According to DFT (PBEsol), the (11-20) surface of PdNiIn3 (P3m1) (8.9 Å film) has an electron work function of 4.45 eV.
At the DFT-LDA level, the (100) surface of Ruddlesden–Popper KLaTiO4 (5.7 Å thick) shows a theoretical direct gap E_g,dir of 2.432 eV. When bulk KLaTiO4 (P4/nmm) is measured, the band gap is 4.09 eV (powder).
At the r2SCAN+D3(BJ) level, a sheet of TiSnTaS6 (R3) (1 layer) shows a cleavage energy of 0.35 J/m2.
According to DFT (PBE), a neutral silicon vacancy (site 1 of 2) in tetragonal HfZrSi2O8 (I-4m2) (cell size N_atoms = 36) has an average outward displacement of the defect's nearest neighbors of 0.070 Å and a maximum host-atom displacement of 0.107 Å.
According to DFT-LDA, the (10-10) surface of hexagonal Mn3Ir (P6_3/mmc) (8.8 Å thick) (remark: doubtful) has an electron work function of 5.16 eV.
At the MACE-MPA-0 (machine-learned potential) level, the (100) surface of monoclinic Sc2InN3 (C2/m) (20.4 Å thick) shows an E_surf of 1.02 J/m2.
At the DFT (PBE) level, a neutral As vacancy (3-fold site) in GaB2As3 (Cm) (30-atom cell) shows a theoretical energy of the lowest unoccupied state relative to the highest occupied state of 0.000 eV.
According to MACE-MPA-0 (machine-learned potential), a neutral Li interstitial in InGa3Se2S2 (P3m1) (32-atom cell, from the pure elements) (remark: doubtful: it includes the strain energy of another functional's geometry) has a formation enthalpy of -1.19 eV.
According to GFN1-xTB (tight binding), a two-dimensional structure of Si has a theoretical bandgap of 0.00 eV.
According to Stillinger-Weber (force field), a sheet of W3Se5S (remark: doubtful: the cell and its end members may not have kept one structure) has an alloy formation energy referenced to the corresponding WS2 and WSe2 sheets of 4.841 meV per atom.
At the PBE+D3(BJ) level, a two-dimensional structure of monoclinic TaSSe (P2_1/m) (2-layer) shows a density of electronic states g(E) within roughly 0.2 eV on either side of the Fermi level of 0.488 states/eV per atom.
According to MACE-MPA-0+D3(BJ) (machine-learned potential), trigonal GaAl2Sb3 (P3m1) has an E_form of -0.10 eV/atom.
At the DFT (PBEsol) level, the (110) surface of MoB (I41/amd) (4.4 Å film) shows an electron work function of 4.76 eV.
At the PBEsol+D3(BJ) level, a neutral zinc vacancy (site 5 of 5) in trigonal MgZn5O6 (P3m1) (36-atom host supercell, chemical potentials taken from the elemental phases) (remark: doubtful: it includes the strain energy of another functional's geometry) shows a formation enthalpy of 6.30 eV.
At the DFT (PBE) level, Li substituting for Al in B2 NiAl (Pm-3m) (1 in 16) shows a substitutional energy of 0.85 eV.
According to DFT (PBEsol), rhombohedral Li7ZnSi4 (R3m) (closely spaced impurity pair) (remark: doubtful) has a binding energy E_b of the defect pair (negative for attraction) of -0.026 eV.